tetragonal B5N2P2As (No. 119) by r2SCAN (remark: without LO-TO splitting) -> highest-frequency Γ mode without LO–TO splitting 940 cm^-1
full-Heusler TiFe2Ge by r2SCAN (remark: without LO-TO splitting) -> highest-frequency Γ mode without LO–TO splitting 306 cm^-1
Sn5Si2C (P3m1), at 8 GPa by r2SCAN (remark: without LO-TO splitting) -> highest-frequency Γ mode without LO–TO splitting 739 cm^-1
Ga2Al4P3As3 (P3m1) by r2SCAN (remark: without LO-TO splitting) -> highest-frequency Γ mode without LO–TO splitting 462 cm^-1
tetragonal Y3LiCu2 (No. 123) by HSE06 (remark: without LO-TO splitting) -> highest-frequency Γ mode without LO–TO splitting 337 cm^-1
trigonal ordered InP0.75As0.25 (No. 156) by HSE06 (remark: without LO-TO splitting) -> highest-frequency Γ mode without LO–TO splitting 337 cm^-1
tetragonal CdHg2Zn2S5 (No. 119), lattice parameters set to CdHg2Zn2Se5 values by PBEsol (remark: without LO-TO splitting) -> highest-frequency Γ mode without LO–TO splitting 253 cm^-1
cubic Mg2Si (dimagnesium silicide) (No. 225), +1% biaxial strain parallel to (001) by r2SCAN (remark: without LO-TO splitting) -> highest-frequency Γ mode without LO–TO splitting 278 cm^-1; vs measured: unstrained Mg2Si (Fm-3m): highest zone-centre phonon 267 cm⁻¹ (at 300 K)
monoclinic Lu2ScZrP4 (No. 10) by PET-OMAD-S (machine-learned potential) (remark: without LO-TO splitting) -> highest-frequency Γ mode without LO–TO splitting 335 cm^-1
triclinic TiSe2Cl2 (No. 2) by rVV10 (remark: without LO-TO splitting) -> highest-frequency Γ mode without LO–TO splitting 330 cm^-1
AgCuGa2O4 (P-6m2) by PET-OMat-S (machine-learned potential) (remark: without LO-TO splitting) -> highest-frequency Γ mode without LO–TO splitting 697 cm^-1
cubic LiCu3TiTe4 (No. 215), +1.5% biaxial strain parallel to (111) by PET-MAD-S 1.6 (machine-learned potential) (remark: without LO-TO splitting) -> highest-frequency Γ mode without LO–TO splitting 305 cm^-1
monoclinic Hg2Al (No. 11), lattice parameters set to Ag2Al values by PBEsol (remark: without LO-TO splitting) -> highest-frequency Γ mode without LO–TO splitting 358 cm^-1
ZnScGaSe3Te (P1) by SevenNet-l3i5 (machine-learned potential) (remark: without LO-TO splitting) -> highest-frequency Γ mode without LO–TO splitting 244 cm^-1
cubic Ba4As (No. 221) by PBEsol (remark: without LO-TO splitting) -> highest-frequency Γ mode without LO–TO splitting 118 cm^-1
trigonal Ca2MgSe3 (No. 164) by SevenNet-0 (machine-learned potential) (remark: without LO-TO splitting) -> highest-frequency Γ mode without LO–TO splitting 252 cm^-1
orthorhombic Ga2BP3 (No. 44) by optB88-vdW (remark: without LO-TO splitting) -> highest-frequency Γ mode without LO–TO splitting 665 cm^-1
Ru3CN2 (Amm2), on the lattice of Ta3CN2 by PET-OMat-S (machine-learned potential) (remark: without LO-TO splitting) -> highest-frequency Γ mode without LO–TO splitting 636 cm^-1
trigonal Mg2In2Se3Te2 (No. 164) by r2SCAN+D3(BJ) (remark: without LO-TO splitting) -> highest-frequency Γ mode without LO–TO splitting 285 cm^-1
orthorhombic RuNiGaAl (No. 47) by PET-OMat-S (machine-learned potential) (remark: without LO-TO splitting) -> highest-frequency Γ mode without LO–TO splitting 356 cm^-1
orthorhombic ScZnGaAl (No. 47) by r2SCAN (remark: without LO-TO splitting) -> highest-frequency Γ mode without LO–TO splitting 325 cm^-1
cubic Fr2AgAsCl6 (No. 225) by PBEsol (remark: without LO-TO splitting) -> highest-frequency Γ mode without LO–TO splitting 259 cm^-1
CdHgZnSe3 (Imm2) by r2SCAN (remark: without LO-TO splitting) -> highest-frequency Γ mode without LO–TO splitting 202 cm^-1
orthorhombic ZrGeO4 (zirconium orthogermanate) (No. 65) by SevenNet-l3i5 (machine-learned potential) (remark: without LO-TO splitting) -> highest-frequency Γ mode without LO–TO splitting 740 cm^-1; vs measured: ZrGeO4 (I41/a): highest zone-centre phonon 802 cm⁻¹ (powder, Raman spectroscopy)
CuAlCl4 (I-4) by PBEsol (remark: without LO-TO splitting) -> highest-frequency Γ mode without LO–TO splitting 468 cm^-1
monoclinic RbSnH (No. 11), lattice parameters set to KSnH values by r2SCAN (remark: without LO-TO splitting) -> highest-frequency Γ mode without LO–TO splitting 1568 cm^-1
hexagonal MoNi2 (No. 191) by r2SCAN (remark: without LO-TO splitting) -> highest-frequency Γ mode without LO–TO splitting 312 cm^-1
rhombohedral InAlPAs (No. 160), -1% biaxial strain parallel to (0001) by PBEsol (remark: without LO-TO splitting) -> highest-frequency Γ mode without LO–TO splitting 416 cm^-1
IrGe (P213), on the lattice of CoGe by r2SCAN (remark: without LO-TO splitting) -> highest-frequency Γ mode without LO–TO splitting 328 cm^-1
MgYIr2Ge2 (P-3m1) by HSE06 (remark: without LO-TO splitting) -> highest-frequency Γ mode without LO–TO splitting 352 cm^-1
DyMn2GeSi (I4mm) by SevenNet-0 (machine-learned potential) (remark: without LO-TO splitting) -> highest-frequency Γ mode without LO–TO splitting 337 cm^-1
stannite Cu2CdSiTe4 (I-42m), +1% biaxial strain in the (110) plane by PBEsol (remark: without LO-TO splitting) -> highest-frequency Γ mode without LO–TO splitting 344 cm^-1